Formula, Space group, Case, Method, Remark, Result, experiment
Mg2Zn2S3Se, P3m1, -1% uniaxial strain along [11-20], HSE06, -, cell volume per atom 22.1 Å3/atom, -
In2Se, P-3m1, -, MACE-MPA-0 (machine-learned potential), -, E_f -0.32 eV per atom, -
Nb-Pt-Ga compound NbPtGa, No. 216, +2% uniaxial strain along [001], PET-OMAD-S (machine-learned potential), -, strain energy Es 2.803 meV atom⁻¹; stress along the uniaxial loading direction (positive for tension) 2.504 GPa, -
Ca2Ba2SbTe2Cl, No. 139, -, HISS+SOC, doubtful: it includes the strain energy of another functional's geometry, enthalpy of mixing ΔH_mix from the I4/mmm end members Ba4SbTe2Cl and Ca4SbTe2Cl 48.15 meV atom⁻¹, -
wurtzite HgS, No. 186, -, CAM-B3LYP, -, calculated Eg 2.92 eV, HgS (phase not stated): band gap 2.0 eV (pigment vermilion)
cobalt platinum silicide Co3PtSi8, No. 221, -, LDA, doubtful, enthalpy of mixing ΔH_mix from the Fm-3m end members CoSi2 and PtSi2 6.468 meV atom⁻¹, -
Ca4GeAs, P4/mmm, -, r²SCAN, -, N(E) within ~0.2 eV of EF 0.408 states/eV per atom; direction-averaged Drude plasma frequency 2.626 eV; basal-plane Drude plasma energy ħω_p 2.525 eV; ωp ∥ c 2.818 eV; direction-averaged resistivity scaling figure of merit (ρ0λ) 30.69 10⁻¹⁶ Ω m²; ρλ perpendicular to the c-axis 33.58 10⁻¹⁶ Ω m², -
perovskite LuLaO3, -, +1% biaxial strain in the (001) plane, r²SCAN, -, strain energy Es 2.265 meV atom⁻¹; ⟨σ∥⟩ (tension positive) 2.446 GPa, -
Ti-V-Zn compound Ti2VZn, No. 123, -, optB88-vdW, -, N(E) within ~0.2 eV of EF 1.397 states/eV per atom; mean Fermi speed 2.536 10⁵ m/s, -
ScGa2AlN4, P3m1, "-4.5% biaxial strain in the (0001) plane, other dimensions held", r²SCAN, -, strain energy Es 73.95 meV atom⁻¹; ⟨σ∥⟩ (tension positive) -23.88 GPa, -
barium oxide Ba4O3, No. 215, -, vdW-DF-C09, -, cell volume per atom 30.1 Å3/atom, -
InAlGa4N4SbP, No. 8, -, PET-OMat-S (machine-learned potential), -, E_f -0.17 eV per atom, -
Mg-Ti-Pd compound Mg2Ti2Pd, No. 139, -, GGA-PBEsol, -, lowest optical-branch frequency at the BZ center (negative for an imaginary mode) 108.1 1/cm, -
GaAl5P6, C222, -, GGA-PBEsol, -, cell volume per atom 20.4 Å3/atom, -
LaBiAl2O6, R3, +3% biaxial strain in the (0001) plane, GGA-PBEsol, without LO-TO splitting, highest-frequency Γ mode without LO–TO splitting 680 1/cm, -
Hf3Se4Te2, C2/m, -4.5% biaxial strain in the (100) plane, r²SCAN+D3(BJ), -, longest Se bond length in the first coordination shell 2.680 angstrom; perpendicular strain ε⊥ along the (100) normal 6.955 %, -
ordered Ba0.5Sr0.5SnSe2, No. 10, -, HSE06, -, calculated Eg 1.61 eV, -
Si4CGe3, No. 38, -, GGA-PBEsol, -, lowest optical-branch frequency at the BZ center (negative for an imaginary mode) 80.64 1/cm, -
CsLiI2, P4/nmm, -, PET-MAD-S 1.6 (machine-learned potential), without LO-TO splitting, highest-frequency Γ mode without LO–TO splitting 314 1/cm, -
Hf-Sc-In compound Hf6Sc2In, No. 71, -, LDA, doubtful: it includes the strain energy of another functional's geometry, enthalpy of mixing ΔH_mix from the I4/mmm end members Sc8In and Hf8In 16.49 meV atom⁻¹, -
calcium indium nitride CaInN, No. 129, on the lattice of SrInN, GGA-PBEsol, -, calculated Eg 0.00 eV, -
magnesium mercury zinc telluride Mg2HgZn3Te6, No. 156, -, GGA-PBEsol, -, cell volume per atom 30.8 Å3/atom, -
scandium zinc germanide ScZn2Ge, No. 123, -, HSE06, -, bulk modulus K 84 GPa, -
3R-NbSe2, -, +0.5% biaxial strain in the (0001) plane, BEEF-vdW, -, cell volume per atom 23.8 Å3/atom, unstrained NbSe2 (R3m): volume 21.62 Å³/atom (diffraction)
NaOsF6, R-3, -, SevenNet-0 (machine-learned potential), -, lowest optical-branch frequency at the BZ center (negative for an imaginary mode) -65.31 1/cm, -
Mo-Cr compound Mo3Cr, No. 71, -1% biaxial strain in the (001) plane, SevenNet-0 (machine-learned potential), without LO-TO splitting, highest-frequency Γ mode without LO–TO splitting 198 1/cm, -
HfTiAu2, P4mm, -2.25% biaxial strain in the (001) plane, PBEsol+DMFT, -, maximum long-time d-shell magnetic moment in the paramagnetic phase 0.113 μ_B; highest instantaneous on-site magnetic moment of the d electrons 1.638 μ_B; quasiparticle mass renormalization 1.077, -
Mg-Zn-Sn compound MgZnSn, No. 216, -, GGA-PBEsol, -, lowest optical-branch frequency at the BZ center (negative for an imaginary mode) 156.3 1/cm; electron-phonon coupling parameter 0.280; electronic mean free path at T = 300 K 16.12 nm, -
Sc-Au-In compound ScAuIn, No. 216, -, LDA, -, bulk modulus K 106 GPa, -
zinc-blende BP, F-43m, -, GGA-PBEsol, without LO-TO splitting, highest-frequency Γ mode without LO–TO splitting 810 1/cm, "highest zone-centre phonon 794 cm⁻¹ (zinc blende, 300 K, Raman scattering)"
LiZn2GaS4, I-42m, -, SG4, -, "relative permittivity εr (electronic contribution, averaged over directions) 5.527; n_avg (long-wavelength limit, mean over directions) 2.351; double refraction (ne − no) 0.031", -
zirconium manganese oxide ZrMn2O6, No. 162, at 2.5 GPa, r²SCAN0, not the ground state, calculated Eg 4.61 eV, -